## ZrGeSi2O8 (space group P1)
DFT (PBEsol) results
volume: 17.2 Å³/atom

## BiCr3Na2O8 (space group R-3m)
r2SCAN meta-GGA results
largest spin moment on one atom: 2.840 μB

## zirconium(III) nitride (space group Fm-3m), at a pressure of 10 GPa
revTPSS results
volume: 11.6 Å³/atom
experiment: ZrN (Fm-3m) at ambient pressure: volume = 11.99 Å³/atom (diffraction)

## MnZrO3 (space group R-3), +0.8% uniaxial strain along [1-100]
DFT (PBEsol) results
remark: doubtful
hole mass (harmonic mean over directions): 4.677 m_e

## TaZrSiGe (space group Pmmm), at a pressure of 8 GPa
PET-MAD-S 1.6 (machine-learned potential) results
volume: 16.5 Å³/atom

## RuTiPb2O6 (space group I4/m)
PBE+rVV10L results
density of states within about 0.2 eV of the Fermi level: 0.590 states/eV per atom

## Al2CO (space group P-6m2)
r2SCAN meta-GGA results
lowest optical phonon at the zone centre (negative if imaginary): 325.1 cm⁻¹

## Sn3PO4F3 (space group R3), (0001) plane strained biaxially by +1%
PET-OMat-S (machine-learned potential) results
volume: 19.2 Å³/atom
experiment: unstrained Sn3PO4F3 (R3): volume = 17.34 Å³/atom (diffraction)

## lithium metatantalate (space group Cmcm)
DFT-LDA results
volume: 13.5 Å³/atom
experiment: LiTaO3 (R3c): volume = 10.57 Å³/atom (293 K, diffraction)

## Pb3Th (space group Pm-3m)
r2SCAN meta-GGA results
volume: 29.3 Å³/atom
experiment: volume = 28.68 Å³/atom (diffraction)

## Ni2LuB2Ge (space group I4/mmm)
r2SCAN+rVV10 results
density of states within about 0.2 eV of the Fermi level: 0.331 states/eV per atom

## SnSiC2 (space group P3m1)
DFT (PBEsol) results
mean electron effective mass: 0.38 m_e

## BiNaSe2 (space group Fd-3m)
rev-vdW-DF2 results
mean electron effective mass: 0.24 m_e

## Al2Se2ClBr (space group Pmm2), (001) plane strained biaxially by -2.4%
PBE+D3(BJ) results
static dielectric constant: 11.2

## Al6CuRh2NiCo2 (space group Pmm2)
MACE-MPA-0 (machine-learned potential) results
shear modulus (Hill average): 79.49 GPa
Young's modulus (Hill average): 207.9 GPa

## InSbS4 (space group Cmmm), at 2 GPa
PET-OMAD-S (machine-learned potential) results
volume: 22.7 Å³/atom

## Mn2In2Ca4O11 (space group P4/mmm)
HSEsol results
remark: not the ground state
net magnetic moment: 0.32 μB/atom

## Fe2Ni (space group Fd-3m)
WC results
formation energy: 0.20 eV/atom

## Hf3ZrS8 (space group C2/m), -1.5% biaxial strain in the (100) plane
PET-OMat-S+D3(BJ) (machine-learned potential) results
energy relative to the unstrained cell: 5.239 meV/atom
mean in-plane stress, positive in tension: -2.723 GPa

## Au4AgSb (space group P-6m2)
DFT (PBE) results
density of states within about 0.2 eV of the Fermi level: 0.318 states/eV per atom

## Ge2ZnO3 (space group P4mm), in the unit cell of Sn2ZnO3
rev-vdW-DF2 results
mean electron effective mass: 0.72 m_e

## AlInSc2N4 (space group Cm), at a pressure of 10 GPa
AM05 results
volume: 10.4 Å³/atom

## Bi3SbTe6, sheet
PBE+D3(BJ) results
ionization energy: 5.17 eV

## zinc monosulfide (space group P3m1), shear strain of +6.75% between the [1-100] and [11-20] directions
HSE06@PBE results
calculated band gap: 2.97 eV
experiment: unstrained ZnS (phase not stated): band gap = 3.66 eV (300 K, direct)

## Nb4TaN5 (space group Amm2)
DFT (PBEsol) results
lattice constant a: 2.859 Å
lattice constant b: 2.933 Å
lattice constant c: 25.39 Å
density: 9.710 g/cm³
mean distance to the nearest neighbour: 2.212 Å
shortest distance from Ta to its first shell of neighbours: 2.200 Å

## Ni3Co2Si10 (space group R-3m), (0001) plane strained biaxially by +1.6%
GFN1-xTB (tight binding) results
volume: 14.6 Å³/atom

## IrNi3Ge2Si2 (space group I4mm)
DFT (PBE) results
volume: 13.1 Å³/atom

## CsCl-type TaRu
DFT (PBEsol) results
density of states within about 0.2 eV of the Fermi level: 1.496 states/eV per atom
mean Fermi velocity: 3.475 10⁵ m/s

## AlB5N4P2 (space group P3m1)
PBE+D3(BJ) results
formation energy: -0.25 eV/atom

## ZrO2 (space group P42/nmc)
DFT (PBEsol) results
mean electron effective mass: 0.76 m_e

## Zn4Mn3Fe (space group P4/mmm), (001) plane strained biaxially by +3%
LAK results
density of states within about 0.2 eV of the Fermi level: 0.385 states/eV per atom
spin polarisation near the Fermi level: -3.45 %
largest spin moment on one atom: 3.718 μB

## molybdenum sulfoselenide (space group C2/m), (100) plane strained biaxially by -1%
GFN1-xTB (tight binding) results
remark: doubtful: it relaxed to a cell whose proportions differ from the given one's by over 8%
energy relative to the unstrained cell: 2.022 meV/atom
mean in-plane stress, positive in tension: -1.741 GPa